Calculated properties

Formula  Symmetry  Case  measured  Functional  Theoretical VBM–CBM gap [eV]
W4Pt  R-3m  on the lattice of V4Pt  -  v2-sregTM  0.00
KNa2Sb  R3m  -  KNa2Sb (Fm-3m): band gap 1.0 eV  SCAN  0.53
InCl3 (indium trichloride)  C2/m, no. 12  -  -  HSE06+D3  5.08
Fe8Co2InSn  I4/mmm, no. 139  -  -  HSEsol  0.00
ZrTeS4  P2/m  -  -  PBE0  2.17
Ca3CdO4  Pmmm, no. 47  biaxially strained by -0.5% in the (001) plane  -  HSE06  3.70
KHO  Cmc21, no. 36  -  -  DD-r2SCANH  8.23
Cs2Ga2As2O  C2/m, no. 12  strained +4.5% in shear between [100] and [010]  -  PBE0  2.32
Pt4Cd  R-3m, no. 166  -  -  r2SCAN+D3(BJ)-ATM  0.00
Cd3In3P3Se2S  Cm, no. 8  -  -  HSE06  1.40
Sc2PtGa3  P3m1  -  -  LDA  0.00
SrMgAg5  I-4m2, no. 119  uniaxial strain ε = -1.5% along [001]  -  PBEsol  0.00
AgRhO2  P63/mmc, no. 194  in the AuRhO2 lattice  AgRhO2 (R-3m): optical gap 1.7 eV (the onset of absorption, at an unstated temperature, by diffuse reflectance, on a powder in KBr)  M05-2X  5.67
SrPt2Cd3  P6/mmm  -  -  HSE06  0.00
PbHg2TeSSe  P21  on the lattice of CdHg2TeSSe  -  HSE12  1.72
ZnGeO3 (zinc metagermanate)  R-3, no. 148  in the ZnHfO3 lattice  -  HSEsol  2.56